First-principles data

ordered Mg0.5Cd0.5O(110) surface (P4/mmm), d_slab = 11.5 Å | HSE06@PBE | calculated bandgap 1.7 eV
ordered Sn0.25Si0.25Ge0.5O2 (Imm2) | DFT-PBEsol | ΔH_f -2.0 eV atom⁻¹
BiSbAsPO10 (P1) | DFT-PBEsol | E_mix (ref. BiSbAs2O10 and BiSbP2O10, both P-1) 5.585 meV per atom
MgO2 (R-3m), (11-20) surface, 4.8 Å film | DFT-PBE | calculated bandgap 2.0 eV [observed: MgO2 (Pa-3): optical gap 4.41 eV (nanostructure, UV-Vis absorption)]
B20 CoGe (P213) | DFT-PBE | volume 12 Å3/atom
ZrNi, (010)-cut slab, around 10 Å in thickness | DFT-PBEsol | work function 3.7 eV
ScInGaAlS6 (R3) | PW91 (remark: doubtful) | effective mass of electrons 0.79 m_0
NbWS3Se (P3m1), neutral S vacancy (site 3 of 3), 24-atom cell | PBE+D3(BJ) | average outward displacement of the defect's nearest neighbors 0.129 Å | maximum displacement of a host atom from its unrelaxed position 0.308 Å
ordered Na0.5Li0.5Si2N3 (Cm) | DFT (LDA) | effective mass of electrons 0.49 m_0
HfZrGeTiO8 (I-4) | MACE-MPA-0+D3(BJ) (machine-learned potential) (remark: doubtful: the cell and its end members may not have kept one structure) | E_mix (ref. HfZr2TiO8 and HfGe2TiO8, both I-4) -46.74 meV per atom
ordered Sn0.25Ge0.75Te(010) surface (Cm), d_slab = 8.4 Å | hybrid DFT (HSE06) | calculated minimum direct energy gap 0.906 eV
In9AlGa2Te3Se9 (P31m) | r2SCAN+D3(BJ)-ATM+SOC (remark: doubtful: it includes the strain energy of another functional's geometry) | ΔH_f -0.6 eV atom⁻¹
ordered Sn0.75Si0.25 (P-4m2) | PET-MAD-S 1.6 (machine-learned potential) | bulk elastic modulus 47 GPa
ordered In0.25Ga0.75N (P-43m) | DFT-PBEsol | calculated density 6.401 g cm⁻³ | average nearest-neighbour interatomic distance 1.984 Å | lattice parameter a 4.620 Å | mean In–neighbor distance (4 nearest neighbors) 2.116 Å | mean Ga–neighbor distance (4 nearest neighbors) 1.965 Å
B2 AlRu (Pm-3m) | DFT (r2SCAN) | ν (Hill average) 0.275 | longitudinal wave velocity of the polycrystalline aggregate 6.865 km/s | transverse acoustic velocity v_T in polycrystalline form 3.827 km/s | Debye temperature (elastic) 535.9 K [observed: Poisson's ratio 0.28 (polycrystal, experimental column of Table 8)]
CsCl-type caesium bromide(110) surface (Pm-3m), d_slab = 12.0 Å | PBE+D3(BJ) (remark: doubtful: it includes the strain energy of another functional's geometry) | surface energy σ 0.2 J/m²